{"formula": "MoW2Si6", "sg": "#12", "case": "-3% biaxial strain in the (001) plane", "xc": "PBE", "average volume per atom [Å³/atom]": 13.0}
{"formula": "Ge2SiC3", "sg": "#8", "xc": "PET-OMat-S (machine-learned potential)", "enthalpy of formation [eV/atom]": 0.44}
{"formula": "Fe11VY", "sg": "#44", "xc": "PBE", "average volume per atom [Å³/atom]": 12.8}
{"formula": "K2Ge2Se5", "sg": "#11", "case": "+4.5% shear strain between [001] and [010]", "xc": "PBE0", "calculated smallest valence-to-conduction band gap at the same k-point [eV]": 3.559}
{"formula": "TiCoY2O6", "sg": "#225", "case": "on the lattice of La2CoTiO6", "xc": "rev-vdW-DF2+U", "net magnetic moment μ [Bohr magnetons per atom]": 0.09}
{"formula": "Ge2BiSb3Te8", "sg": "R3m", "xc": "TPSS", "remark": "doubtful: it includes the strain energy of another functional's geometry", "enthalpy of formation [eV/atom]": -0.13}
{"formula": "MoTiS3Se", "sg": "#156", "xc": "LDA", "calculated bandgap energy [eV]": 0.00}
{"formula": "MoWS2Se2", "sg": "#8", "case": "+1.2% uniaxial strain along [001]", "xc": "PBE+D3(BJ)", "calculated smallest valence-to-conduction band gap at the same k-point [eV]": 1.383, "measured": "MoWS2Se2 (alloy, P63/mmc): optical gap 1.74 eV (nanostructure, UV-Vis absorbance)"}
{"formula": "Sn2CO6", "sg": "#5", "xc": "r2SCAN", "conduction-band effective mass [m_0]": 0.42}
{"formula": "CuO", "case": "free-standing 2D crystal, -1.2% uniaxial strain in its plane, at right angles to a shortest lattice vector", "xc": "revPBE", "E_vac − EF [eV]": 4.58}
{"formula": "Fe2MoB4", "sg": "#71", "case": "-1.5% uniaxial strain along [010], other dimensions held", "xc": "PBEsol", "average nearest-neighbor distance [Å]": 1.932, "d_min(B–first shell) [Å]": 1.781, "distance from B to its farthest first-shell neighbor [Å]": 2.050}
{"formula": "Ni2AuCoSi4", "sg": "#6", "case": "-3% biaxial strain in the (001) plane, other dimensions held", "xc": "LDA", "mean density of states in a window of roughly ±0.2 eV centred on EF [states/eV per atom]": 0.291}
{"formula": "ordered GaP0.25As0.75", "sg": "#215", "xc": "GFN1-xTB (tight binding)", "average volume per atom [Å³/atom]": 23.6}
{"formula": "cubic SnTe", "xc": "PET-OMat-S (machine-learned potential)", "isotropic shear modulus μ (Hill approximation) [GPa]": 21.08, "E_VRH [GPa]": 53.90, "single-crystal elastic constant C11 [GPa]": 106.9, "single-crystal elastic constant C12 [GPa]": 7.38, "single-crystal elastic constant C44 [GPa]": 10.83, "VRH Poisson's ratio": 0.279, "measured": "shear modulus 20.8 GPa (isotropic average of measured elastic constants), Young's modulus 51.2 GPa (ultrasonic pulse echo), C11 112.5 GPa (298 K), C12 7.5 GPa (298 K), C44 11.72 GPa (298 K), Poisson's ratio 0.267 (isotropic average of measured elastic constants)"}
{"formula": "NbPCl", "sg": "#187", "xc": "rev-vdW-DF2", "mean density of states in a window of roughly ±0.2 eV centred on EF [states/eV per atom]": 0.480}
{"formula": "Al3GaIn2N6", "sg": "#8", "case": "-1.6% uniaxial strain along [010]", "xc": "PBE0@PBE", "calculated smallest valence-to-conduction band gap at the same k-point [eV]": 3.274}